DFT results

With r²SCAN+SOC, we obtain for tetragonal Bi<sub>2</sub>PbZn [No. 122] a volume of 37 Å³ per atom. With SevenNet-l3i5 (machine-learned potential), we obtain for NiInAs [P4/nmm] a volume of 18 Å³ per atom. With r2SCAN, we obtain for hexagonal InTi<sub>2</sub> [No. 194] a volume of 18 Å³ per atom. With HSE06, we obtain for cubic CsPRb<sub>2</sub> [No. 225] a volume of 38 Å³ per atom. With r2SCAN, we obtain for TaPt8 [I4/mmm] (-1.6% uniaxial strain along [100]) a volume of 15 Å³ per atom. With HSE06, we obtain for Ge6SiC [P3m1] (+0.75% biaxial strain in the (0001) plane) a volume of 20 Å³ per atom. With PBEsol, we obtain for trigonal MoV<sub>5</sub> [No. 164] a volume of 13 Å³ per atom. With rigid-ion Morse (force field), we obtain for orthorhombic Mg<sub>2</sub>O<sub>3</sub>Zn [No. 71] (at a pressure of 2 GPa) a volume of 9 Å³ per atom. Calculations on tetragonal GeRh<sub>2</sub>Zn [No. 123] with HSE06 yield a volume of 14 Å³ per atom. Calculations on rhombohedral AlFe<sub>4</sub>Ge<sub>2</sub>V [No. 166] with PBEsol yield a volume of 11 Å³ per atom. With HSE06, we obtain for SnGe3S2Se2 [R3m] (at 1.5 GPa) a volume of 22 Å³ per atom. Calculations on hexagonal AgBaBi [No. 187] with LDA yield a volume of 31 Å³ per atom. Experiment gives AgBaBi (P63/mmc) a volume of 32.39 Å³/atom (diffraction). With rMS-RPBEl, we obtain for rhombohedral Cd<sub>3</sub>Mg<sub>2</sub>STe<sub>4</sub> [No. 160] a volume of 33 Å³ per atom. Calculations on tetragonal Ge<sub>2</sub>Rh<sub>2</sub>Ti [No. 139] (under biaxial strain of +1% in the (001) plane) with r2SCAN yield a volume of 16 Å³ per atom. With PBEsol, we obtain for cubic ordered Mg<sub>1.75</sub>Zn<sub>0.25</sub>Sn [No. 215] a volume of 25 Å³ per atom. Calculations on Br3F [Cmc21] with HSE06+D3 yield a volume of 31 Å³ per atom.